First-principles data

We ran r2SCAN+D3(BJ) on GaAl2As2P in Cm (+3.6% uniaxial strain along [100]) and found that its hole mass (harmonic mean over directions) is 0.254 m_e, its energy relative to the unstrained cell is 12.26 meV/atom and its uniaxial stress, positive in tension is 4.998 GPa.
When SnSi2O6 in C2 is calculated with WC, the volume is 13.3 Å³ per atom.
When cubic BaCl2 is calculated with PBE+D3(BJ), the volume is 32.5 Å³ per atom. In experiments on it, the volume is 32.95 Å³/atom (diffraction).
When RbC8 in P6/mmm is calculated with CHGNet 0.3.0 (machine-learned potential) (remark: doubtful: it relaxed to a cell whose proportions differ from the given one's by over 8%), the volume is 15.2 Å³ per atom.
When BaMnAu2 in P4/mmm (+1% biaxial strain in the (110) plane) is calculated with DFT (PBEsol), the strain normal to the (110) plane is -0.802 %.
We ran GFN1-xTB (tight binding) on ordered Ga0.5Al0.5As in P3m1 (remark: without LO-TO splitting) and found that its highest zone-center phonon frequency is 349 cm⁻¹.
When Cu2MnSnTe4 in I-42m is calculated with DFT (PBEsol), the density is 5.998 g/cm³, the mean distance to the nearest neighbour is 2.592 Å, the lattice constant a is 6.079 Å, the lattice constant c is 12.15 Å and the mean distance from the Te site to its 4 nearest neighbours is 2.637 Å. In the lab, Cu2MnSnTe4 (I-42m) shows a = 6.049, c = 12.098 Å (tetragonal).
When NbW2CN2 in P-6m2 (-0.8% (0001) biaxial strain) is calculated with PBE+SOC, the density of states within about 0.2 eV of the Fermi level is 0.278 states/eV per atom.
We ran PBE+D3 on Li2InPb in Fm-3m and found that its computed band gap is 0.00 eV.
We ran DFT (PBEsol) on FeCoPtNi in Pmmm (+4.5% shear strain between [010] and [100]) and found that its density of states within about 0.2 eV of the Fermi level is 0.726 states/eV per atom, its mean Fermi velocity is 3.493 10⁵ m/s, its spin polarisation near the Fermi level is -44.77 %, its largest spin moment on one atom is 2.833 μB, its energy relative to the unstrained cell is 13.98 meV/atom and its shear stress is 8.183 GPa.
We ran DFT (PBEsol) on MgCd2ZnS4 in P3m1 and found that its volume is 22.8 Å³ per atom.
We ran DFT (PBEsol) on Lu2Mn2O7 in Fd-3m and found that its net magnetic moment is 0.55 μB per atom. Experimentally, it has a saturation moment per atom of 0.4727 μB (powder, 5 K, magnetization versus field).
We ran HSE06 hybrid DFT on SrFCl in P63/mmc (on the lattice of SrFBr) and found that its computed smallest direct gap is 6.859 eV.
When TaVC2 in P-6m2 is calculated with DFT (PBE), the formation energy is -0.41 eV per atom.
We ran GFN1-xTB (tight binding) on Al2Ga2P3As in Pm and found that its volume is 22.0 Å³ per atom.
When rhombohedral Sb in R-3m (+0.5% uniaxial strain along [11-20]) is calculated with MS2 (remark: doubtful), the density of states within about 0.2 eV of the Fermi level is 0.111 states/eV per atom.
When ordered Sn0.2Si0.3Ge0.5 in R3m is calculated with GFN1-xTB (tight binding), the volume is 24.9 Å³ per atom.
We ran PET-OMAD-S (machine-learned potential) on ScAlO3 in R3c and found that its volume is 9.8 Å³ per atom. In the lab, ScAlO3 (Pnma) shows a volume of 9.30 Å³/atom (293 K, diffraction).
We ran DFT (PBE) on BaPbFeBiO6 in F-43m (NSP calculation) (remark: doubtful: it includes the strain energy of another functional's geometry) and found that its energy relative to the ferromagnetic start is 1298 meV per Fe atom.
When Ca2ZrTiO6 in Pmm2 is calculated with DFT (PBE), the lowest optical phonon at the zone centre (negative if imaginary) is 73.58 cm⁻¹, the mean electronic relative permittivity is 4.416 and the long-wavelength refractive index (mean over directions) is 2.101.
We ran MACE-MPA-0 (machine-learned potential) on Mg2CdZn3O6 in P3m1 (+2% (11-20) biaxial strain) and found that its energy relative to the unstrained cell is 7.107 meV/atom and its mean in-plane stress, positive in tension is 5.270 GPa.
When Cs2AgInBr3Cl3 in Cmmm is calculated with DFT (PBEsol), the highest zone-centre vibration of the computed cell is 291.8 cm⁻¹ and the energy relative to the Fmm2 order is 36.46 meV/atom.
We ran rigid-ion Morse (force field) on rhombohedral BaTiO3 (remark: doubtful) and found that its energy relative to the P4mm structure is -0.01 meV/atom.
When Sn3Ge in C2/c (-2.4% biaxial strain in the (001) plane) is calculated with DFT (PBEsol) (remark: doubtful), the energy relative to the unstrained cell is 8.557 meV/atom.
We ran MACE-MPA-0 (machine-learned potential) on Al3PAs2 in P3m1 and found that its bulk modulus is 88 GPa.
When MnCuF4 in Cmmm is calculated with RPBE, the net magnetic moment is 0.67 μB per atom.
When TiSiO4 in F-43m (-1.5% (001) biaxial strain) is calculated with DFT (PBE) (remark: without LO-TO splitting), the highest zone-center phonon frequency is 1065 cm⁻¹.
We ran PET-OMat-S (machine-learned potential) on Sn8Ge7C in F-43m and found that its formation energy is 0.20 eV per atom.
We ran EAM (force field) on Fe9PtPd2 in P4/mmm (+1% (001) biaxial strain) and found that its energy relative to the unstrained cell is 0.383 meV/atom and its mean in-plane stress, positive in tension is 0.355 GPa.
We ran MACE-MPA-0 (machine-learned potential) on Cd2SnSiO6 in R3 and found that its formation energy is -1.83 eV per atom.
When MgZnPI in P3m1 (+1.6% (0001) biaxial strain) is calculated with HSE06 hybrid DFT, the computed band gap is 1.66 eV.
When Pd2NiCd in Pmm2 (in the ferromagnetic phase) is calculated with TPSS (remark: doubtful), the density of states within about 0.4 eV of the Fermi level is 0.897 states/eV per atom and the spin polarisation near the Fermi level is -25.35 %.